Computed values

When ordered HfGa0.75Al0.25 (Pmmm) is calculated with PBEsol, the crystal density is 11.04 g/cc, the average nearest-neighbor distance is 2.904 Å, the unit-cell parameter a is 2.984 Å, the b is 5.958 Å, the unit-cell edge length c is 8.034 Å and the average distance from the Hf site to its 12 nearest neighbors is 2.935 Å.

We ran PBEsol on LaScAl2O6 (I-42m) and found that its crystal density is 5.488 g/cc, its average nearest-neighbor distance is 1.971 Å, its unit-cell parameter a is 5.211 Å and its unit-cell edge length c is 7.439 Å.

We ran r²SCAN on AsP (R3m) and found that its crystal density is 4.459 g/cc, its average nearest-neighbor distance is 2.416 Å, its unit-cell parameter a is 3.626 Å, its unit-cell edge length c is 10.39 Å and its average distance from the P site to its 3 nearest neighbors is 2.416 Å.

When full-Heusler AlRu2Ti is calculated with PBEsol, the crystal density is 8.391 g/cc, the average nearest-neighbor distance is 2.611 Å, the unit-cell parameter a is 6.030 Å and the average distance from the Al site to its 8 nearest neighbors is 2.611 Å.

We ran PBEsol on BaLaO6PPb (F-43m) ((001) plane strained biaxially by +2%) and found that its crystal density is 7.333 g/cc, its average nearest-neighbor distance is 2.030 Å, its shortest P–X distance (X in the first shell) is 1.711 Å, its longest P bond length in the first coordination shell is 1.764 Å and its relative change in the (001) interplanar spacing is -1.306 %.

When C2HfSi (P3m1) is calculated with r²SCAN, the crystal density is 7.361 g/cc, the average nearest-neighbor distance is 1.889 Å, the unit-cell parameter a is 3.226 Å, the unit-cell edge length c is 17.32 Å and the mean radius of the first coordination shell around the hafnium site is 2.238 Å.

We ran r²SCAN on Hg5SSe2Te2 (Imm2) and found that its crystal density is 7.703 g/cc, its average nearest-neighbor distance is 2.697 Å, its unit-cell parameter a is 4.474 Å, its b is 4.474 Å, its unit-cell edge length c is 31.19 Å and its average distance from the Hg site to its 4 nearest neighbors is 2.729 Å.

When AgLiTe (Pnma) is calculated with PBEsol, the crystal density is 6.340 g/cc, the average nearest-neighbor distance is 2.740 Å, the unit-cell parameter a is 7.137 Å, the b is 4.240 Å, the unit-cell edge length c is 8.391 Å and the average distance from the Ag site to its 16 nearest neighbors is 3.400 Å.

When AuZn2 (Fm-3m) is calculated with PBEsol, the crystal density is 10.13 g/cc, the average nearest-neighbor distance is 2.594 Å, the unit-cell parameter a is 5.990 Å and the average distance from the Zn site to its 4 nearest neighbors is 2.594 Å.

When K2Pd3Se4 (Fddd) is calculated with PBEsol, the crystal density is 5.329 g/cc, the average nearest-neighbor distance is 2.668 Å, the unit-cell parameter a is 6.301 Å, the b is 10.93 Å, the unit-cell edge length c is 25.83 Å and the average distance from the K site to its 17 nearest neighbors is 3.696 Å. Experimentally, it has a = 10.954 Å (Guinier X-ray powder diffraction, on the paper's own axes).

We ran PBEsol on Cl6CsGe2K (P4/mmm) and found that its crystal density is 3.154 g/cc, its average nearest-neighbor distance is 2.798 Å, its unit-cell parameter a is 5.178 Å, its unit-cell edge length c is 10.41 Å and its average distance from the Ge site to its 6 nearest neighbors is 2.593 Å.

When Cd3MgS3Se (P3m1) is calculated with PBE, the crystal density is 4.241 g/cc, the average nearest-neighbor distance is 2.546 Å, the unit-cell parameter a is 4.213 Å, the unit-cell edge length c is 13.67 Å and the average distance from the Mg site to its 4 nearest neighbors is 2.550 Å.